Computed values

When unstrained TiO2 (anatase, I41/amd) is measured, the smallest direct gap is 3.5 eV. Calculations on anatase TiO2 [I41/amd] (-2% uniaxial strain along [110]) with PBE yield a calculated smallest direct gap of 2.353 eV.
Calculations on As1 Mn1 Se3 [C2/m] with rev-vdW-DF2 yield a net moment of 0.00 μB/atom.
Calculations on Ga1 In1 Se1 Te1 [Cm] with rev-vdW-DF2 (remark: doubtful: the gap is so narrow that the bands may be crossed or inverted) yield a calculated band gap of 0.10 eV.
As measured, MgGeN2 (Pna21) has a band gap of 4.28 eV (film, optical transmittance). With HSE06@PBE, we obtain for magnesium germanium nitride [P3m1] (pressure: 4 GPa) a calculated smallest direct gap of 1.635 eV.
With PBE+D3(BJ), we obtain for Re1 S3 Te1 W1 [P3m1] a density of states within about 0.2 eV of the Fermi level of 0.348 states/eV per atom, a shear modulus (Hill average) of 41.43 GPa, a Young's modulus (Hill average) of 101.7 GPa, an elastic constant C11 of 209.6 GPa, an elastic constant C12 of 38.96 GPa and an elastic constant C13 of 19.39 GPa.
When MgCr2O4 (Fd-3m) is measured, the ordered moment is 2.63 μB (for Cr, 4.2 K). Calculations on spinel magnesium chromite with BLYP (remark: not the ground state) yield a largest spin moment on one atom of 2.772 μB.
Calculations on Cl4 Cu1 In1 [P2/m] with PET-OMAD-S+D3(BJ) (machine-learned potential) yield an energy of formation of -0.90 eV/atom.
Calculations on F4 Hf2 S1 Se1 [P4/mmm] (strained +5.4% in shear between [001] and [110]) with PBE yield an energy relative to the unstrained cell of 4.804 meV/atom and a shear stress of 1.327 GPa.
Calculations on Ge2 Ni3 Pt3 Si1 [Pm] ((001) in-plane biaxial strain of -1.5%) with PBEsol yield a volume of 13.1 Å³/atom.
Calculations on cubic perovskite RbMgF3 [Pm-3m] with r2SCAN yield a density of 4.167 g/cm³, a mean distance to the nearest neighbour of 2.193 Å, a lattice constant a of 4.051 Å and a mean distance from the Mg site to its 6 nearest neighbours of 2.025 Å.
Calculations on ScInGa2O6 [R3] with PBEsol (remark: without LO-TO splitting) yield a top optical phonon of 633 cm-1.
Measurements on Eu1 Sb2 Zn2 (trigonal, P-3m1) at ambient pressure find a saturation moment per atom of 1.318 μB (single crystal, in a saturating field, 1.72 K, SQUID magnetisation). Calculations on Eu1 Sb2 Zn2 [P-3m1] (pressure: 6 GPa) with PBE yield a net moment of 1.39 μB/atom.